ZnMn3O7 (space group R-3, No. 148) (-1% (0001) biaxial strain) was studied in PBEsol, where its highest spin magnetic moment among all atomic sites equals 2.393 μ_B, its strain energy equals 2.563 meV per atom and its direction-averaged in-plane stress σip (positive for tension) equals -3.494 GPa.
Within PBE, Ti2Nb3N5 (space group R-3m) (-1% biaxial strain in the (11-20) plane) is found to have a density of states within about 0.2 eV of the Fermi energy of 0.444 states/eV per atom, a strain energy of 3.599 meV per atom and a direction-averaged in-plane stress σip (positive for tension) of -5.639 GPa.
RbCr3NbO9 (space group Pmn21, No. 31) was studied in PBE+U, where its unit-cell edge length a equals 3.933 Å, its b-axis lattice constant equals 6.246 Å and its c-axis length equals 14.85 Å.
MgCdCu2O4 (space group Pm, No. 6) was studied in MACE-MPA-0 (machine-learned potential) (remark: without LO-TO splitting), where its highest-frequency Γ mode without LO–TO splitting equals 500 cm⁻¹.
SiS2-type beryllium chloride (+4.5% [001] uniaxial strain, lateral dimensions fixed) was studied in r2SCAN+D3(BJ), where its electron band mass equals 0.52 m_e.
Within PBEsol, Ba2ZrTiO6 (space group P4mm, No. 99) is found to have an E − E(Fm-3m) of 1.94 meV per atom.
An ultrathin sheet of indium monosulfide was studied in PBE+D3(BJ)+SOC (remark: doubtful), where its direction-averaged hole mass mh (harmonic mean) equals 4.458 m_e.
Pt2CoCu9 (space group P4/mmm, No. 123) was studied in LDA, where its density of states within about 0.4 eV of the Fermi energy equals 0.642 states/eV per atom, its spin polarization P close to the Fermi level equals -39.29 % and its highest spin magnetic moment among all atomic sites equals 1.318 μ_B.
Within PBEsol, YBaCuFeO5 (space group P4mm) (+1.2% biaxial strain in the (001) plane) is found to have a density of states within about 0.2 eV of the Fermi energy of 0.249 states/eV per atom, a spin polarization P close to the Fermi level of 1.28 %, a highest spin magnetic moment among all atomic sites of 3.465 μ_B, a strain energy of 3.686 meV per atom and a direction-averaged in-plane stress σip (positive for tension) of 4.195 GPa.
ordered AlSe0.5S0.5 (space group P-6m2, No. 187) was studied in rev-vdW-DF2, where its mass per unit volume equals 2.907 g/cm^3, its mean nearest-neighbour distance equals 2.396 Å, its unit-cell edge length a equals 3.669 Å, its c-axis length equals 16.16 Å and its average Al-site bond length (4 nearest neighbors) equals 2.442 Å.
Pb6S5Se (space group P-3m1, No. 164) (+2.4% (0001) biaxial strain) was studied in RPBE, where its calculated Eg equals 0.39 eV.
Within RPBE, La2FeAlO6 (space group P4/mmm) (remark: doubtful: it includes the strain energy of another functional's geometry) is found to have a formation energy from the elements of -2.60 eV/atom.
ordered Sn0.875Si0.125 (space group P-43m, No. 215) was studied in LDA, where its cell volume per atom equals 31.1 A^3/atom.
Within PBE, C54-titanium disilicide (-2.4% (001) biaxial strain) is found to have a unit-cell edge length a of 4.688 Å, a b-axis lattice constant of 8.067 Å, a c-axis length of 8.625 Å, a mass per unit volume of 4.237 g/cm^3, a mean nearest-neighbour distance of 2.536 Å and a minimum first-shell distance around Ti of 2.554 Å. Measurements on TiSi2 (Fddd) find a = 4.8, b = 8.27, c = 8.55 Å (quoted from Rosenkranz and Frommeyer, on the paper's own axes). Measurements on unstrained TiSi2 (orthorhombic, Fddd) find a density of 4.13 g/cm³ (X-ray density).
Mg2SnSiN4 (space group Aem2, No. 39) was studied in HSE06@PBE, where its calculated Eg equals 2.76 eV.
Within MACE-MPA-0 (machine-learned potential), wurtzite gallium(III) arsenide (uniaxially strained by +1.2% along [0001]) is found to have a cell volume per atom of 23.9 A^3/atom. In experiments on unstrained GaAs (F-43m), the volume is 22.59 Å³/atom (diffraction).
An ultrathin sheet of Hf2SnS5Se was studied in PBE, where its CBM depth below vacuum equals 5.50 eV.
Within GFN1-xTB (tight binding), InGaPAs (space group R3m) (-1.5% biaxial strain in the (0001) plane) is found to have a cell volume per atom of 23.9 A^3/atom.
Cs2RbMnF5 (space group P4/mbm, No. 127) was studied in r2SCAN, where its magnetic moment per atom equals 0.56 μB per atom.
Within PET-OMAD-S (machine-learned potential), HfZr2N3 (space group Cm) (+1.2% uniaxial strain along [001]) is found to have a strain energy of 1.780 meV per atom and an axial stress under uniaxial loading (tensile positive) of 3.999 GPa.
Within PBE, hcp Fe (space group P63/mmc) (remark: not the ground state; doubtful) is found to have a mass per unit volume of 9.117 g/cm^3, a mean nearest-neighbour distance of 2.406 Å, a unit-cell edge length a of 2.459 Å, a c-axis length of 3.885 Å and an average Fe-site bond length (12 nearest neighbors) of 2.432 Å. Measurements on Fe (cubic) find a density of 7.86 g/cm³ (293 K).
ordered Si0.5Ge0.125Sn0.375 (space group Cm, No. 8) (uniaxially strained by +2% along [100]) was studied in r2SCAN, where its longest Si bond length in the first coordination shell equals 2.605 Å and its avg. transverse strain εT equals -0.443 %.
MoAg (space group Cmmm) was studied in PBEsol, where its density of states within about 0.2 eV of the Fermi energy equals 0.719 states/eV per atom and its average Fermi velocity equals 5.440 10⁵ m/s.
zinc tin nitride (space group P-6m2, No. 187) was studied in r2SCAN, where its density of states within about 0.2 eV of the Fermi energy equals 0.192 states/eV per atom.